Calculated properties

Formula & Space group & Case & Theory & Remark & Result & measured \\
\hline
Y$_{2}$PbTe$_{4}$ (001) surface & P2/m & - & r2SCAN+rVV10 & - & ionisation energy 4.57 eV & - \\
IrFeO$_{4}$ & Cmmm & - & r²SCAN & - & maximum local magnetic moment 3.72 μ_B; J$_{s}$ 0.58 T; energy of the lowest non-ferromagnetic order relative to the ferromagnetic state 5 meV per magnetic atom & - \\
Cd$_{3}$Au & P-3c1 & - & r2SCAN+rVV10 & - & calculated band gap E$_{g}$ 0.00 eV & - \\
Pt$_{4}$Ni$_{3}$ & R3 & - & r²SCAN & - & maximum local magnetic moment 1.01 μ_B; J$_{s}$ 0.51 T; unsigned degree of spin polarisation at E$_{F}$ 62 %; energy of the lowest non-ferromagnetic order relative to the ferromagnetic state 81 meV per magnetic atom & - \\
TaTi$_{2}$Ge$_{2}$ (111) surface & P4/mbm & - & r²SCAN & - & workfunction 4.32 eV & - \\
delafossite AlAgO$_{2}$ & R-3m & - & RPA on RPBE's orbitals, for r2SCAN+rVV10's lowest face & - & surface energy γ (RPA) 1.01 J/m^2 & - \\
Ta$_{2}$Zr$_{2}$C$_{3}$ & R-3m & - & r²SCAN & - & elastic shear modulus 170 GPa; modulus of elasticity 413 GPa & - \\
double perovskite NbCoSr$_{2}$O$_{6}$ & Fm-3m & - & r2SCAN+U & - & calculated band gap E$_{g}$ 2.46 eV & - \\
V$_{3}$CsO$_{8}$ & P2$_{1}$/m & - & HSE & - & calculated band gap E$_{g}$ 3.45 eV & - \\
Sc5Ge2Sb2 & Cmce & - & r2SCAN+rVV10 & - & calculated band gap E$_{g}$ 0.00 eV & - \\
MoGdO$_{4}$Cl & C2/m & - & HSE & - & calculated band gap E$_{g}$ 3.92 eV & - \\
NdCr$_2$Si$_2$C & P4/mmm, No. 123 & - & r²SCAN & 4f moments left out & maximum local magnetic moment 1.47 μ_B; J$_{s}$ 0.00 T; unsigned degree of spin polarisation at E$_{F}$ 0.00 %; energy of the lowest non-ferromagnetic order relative to the ferromagnetic state -14 meV per magnetic atom & saturation moment per atom = 0.31 μB (CeMg2Si2 type, 2 K, polycrystal average, not easy-axis value, magnetization) \\
CeNBr & P4/nmm & point defect Mg$_{i}$ & the study of a defect (r2SCAN, against HSE06's band edges, with one trapped carrier's self-interaction removed) & - & energy of formation of the defect with the Fermi energy at the gap centre, in the growth limit that favours it -0.11 eV; interstitial E$_{f}$ at E$_{F}$ = E$_{g}$/2 (elemental chemical potential) -1.01 eV & - \\
MoNb$_{2}$O$_{8}$ (101) surface & P1 & - & r²SCAN & - & E$_{surf}$ 0.71 J/m^2 & - \\
AlMgLa$_{3}$SrO$_{8}$ & Amm2 & - & NEVPT2 & - & Ni²⁺ ³T_2 absorption band energy 1.314 eV; ³T1(F) crystal-field transition energy of divalent nickel 2.24 eV; Ni(II) ³T1(P) d–d band energy 3.79 eV & - \\
Cu$_{2}$Tl$_{2}$GeTe$_{4}$ (110) surface & Fmm2 & - & r²SCAN & - & E$_{surf}$ 0.17 J/m^2 & - \\
3C-SiC & - & - & r2SCANh & - & net magnetic moment μ 0.00 Bohr magnetons per atom & - \\
Si3As4 & P-43m & - & QSGW with the vertex & - & vertex-corrected QSGW band gap 1.14 eV; vertex-corrected QSGW direct band gap 1.20 eV & - \\
ordered Hf$_{0.875}$Ti$_{0.125}$O$_{2}$ & P-1 & point defect Er$_{Ti}$ & the study of a defect (r2SCAN, against HSE06's band edges, with one trapped carrier's self-interaction removed) & - & energy of formation of the defect with the Fermi energy at the gap centre, in the growth limit that favours it -0.01 eV & - \\
Ag$_{2}$BaSiSe$_{4}$ & I-42m & - & HSE & - & calculated smallest direct gap 1.96 eV; calculated electronic band gap E$_{g}$ with SOC included 1.24 eV; theoretical density 5.46 g/cm³; ΔE vs. competing phases -22 meV atom⁻¹ & band gap = 1.83 eV (tetragonal), density = 5.631 g/cm³ (tetragonal, calculated from X-ray cell) \\
V$_{15}$TaZr$_{8}$O$_{56}$ & R3 & - & HSE & - & calculated band gap E$_{g}$ 4.06 eV & - \\
AgMg2GaSe4 & I-42m & (110) surface & r2SCAN+rVV10 & - & E$_{surf}$ 0.57 J/m^2 & - \\
Sn$_{2}$AgAs$_{3}$ (010) surface & Cc & - & r²SCAN & on (010), next to As and Sn & E$_{a}$(H$_{2}$(g) dissociative adsorption, r2SCAN) 0.787 eV; E$_{FS}$(H$_{2}$ dissociation, adjacent fragments, r²SCAN) -0.54 eV; H$_{2}$ dissociation TS energy (r2SCAN) 0.79 eV & - \\
WNbS$_{4}$ (001) surface & Pm & - & r2SCAN+rVV10 & - & E$_{surf}$ 0.21 J/m^2 & - \\
chalcopyrite CuBS$_{2}$ & - & - & r²SCAN & - & atomic volume 14.1 Å³ per atom & - \\
monoclinic BiLaOS$_{2}$ & - & - & HSE & - & calculated band gap E$_{g}$ 1.25 eV & BiLaOS2 (layered BiS2-type, P4/nmm): band gap = 1.1 eV (ceramic, 300 K, ultraviolet photoemission) \\
SnLa$_{3}$Si & Cmmm & - & r2SCAN+rVV10 & - & elongation of the crystal's equilibrium form 1.01; flatness of the equilibrium crystal shape 1.029; Wulff area fraction of the main facet family 25 %; weighted surface energy γ̄ (Wulff shape) 1.05 J/m^2; 5 nm particle formation energy -0.516 eV/atom; equilibrium morphology sphericity 0.96 & - \\
Hf$_{2}$Sr$_{3}$O$_{7}$ (010) surface & Ccce & - & the study of adsorption in HSE06+D4 (starting from r2SCAN's structures) & - & adsorption energy ΔE_F calculated with HSE06+D4 0.844 eV & - \\
KBaFeO3 & Cmce & - & r2SCAN+U & - & formation enthalpy -2.19 eV/atom & - \\
Mo$_{2}$SrNaO$_{6}$ & P4/mmm & non-spin-polarized & r2SCAN+rVV10 & - & theoretical density 5.53 g/cm³; cohesive energy 5.69 eV/atom; density of states at the Fermi energy 0.275 per eV per atom & - \\
Pt$_{2}$Ca$_{2}$Si & Fdd2 & - & r²SCAN & - & compression modulus 85 GPa & - \\
AlSb$_{2}$Te$_{2}$Br$_{4}$ & P-1 & - & r2SCAN+rVV10 & - & formation enthalpy -0.71 eV/atom & - \\